Computed values

- Cu2SnS3 (space group Cc): r2SCAN0 E_form -0.51 eV per atom [measured: formation enthalpy = -263.8 kJ/mol, or -0.4557 eV/atom (powder, measured enthalpy of 2CuS + SnS reaction)]
- YAP (yttrium monoaluminate): r2SCAN+D3 orientation-averaged shear modulus G 128 GPa, polycrystalline Young's modulus E 321 GPa, Poisson's ratio (polycrystalline average) 0.250, c11 322 GPa, c12 138 GPa, c13 135 GPa
- zinc blende ZnSe (space group F-43m): SCAN orientation-averaged shear modulus G 30.7 GPa, polycrystalline Young's modulus E 79.7 GPa, Poisson's ratio (polycrystalline average) 0.298, c11 90.4 GPa, c12 53.3 GPa, c13 53.3 GPa [measured: shear modulus = 28.9 GPa (polycrystal, ultrasonic pulse-echo overlap), Young's modulus = 70.3 GPa (polycrystal, CVD material), Poisson's ratio = 0.28 (zinc blende), C11 = 85 GPa (cubic, single crystal, 298 K), C12 = 49.8 GPa (298 K)]
- PbFeO(BO3) (space group Pnma): optB88-vdW, Reuss's bound, as under hydrostatic pressure bulk modulus 67 GPa
- rutile-type magnesium dihydride: r2SCAN+rVV10 energy of cohesion 2.44 eV per atom [measured: cohesive energy = 658.3 kJ/mol (298 K)]
- CeRu4P12 (space group Im-3): RPBE spin contribution to the Ce magnetic moment 0.00 Bohr magnetons
- CsCl-type cobalt monoaluminide: DFT-r2SCAN c33 323 GPa, c44 159 GPa, c66 159 GPa
- lanthanum magnesium titanate (La2MgTiO6) (space group P21/c): r2SCAN+rVV10 total (electronic + ionic) dielectric constant 30.7 [measured: static permittivity = 29 (ceramic, microwave frequency)]
- orthorhombic VIr: revPBE+D3 spin contribution to the V magnetic moment 0.00 Bohr magnetons
- EuCd2P2 (europium cadmium phosphide) (space group P-3m1): PBE0 magnetic moment 1.40 μB per atom [measured: saturation moment per atom = 1.38 μB (trigonal CaAl2Si2-type, 1.8 K, magnetometry)]
- rock salt potassium bromide (space group Fm-3m): DFT (LDA) total (electronic + ionic) dielectric constant 4.8 [measured: static permittivity = 4.9 (B1, 10^2 to 10^10 Hz)]
- Magnéli phase V5O9 (space group P-1): optB86b-vdW magnetic moment 0.50 μB per atom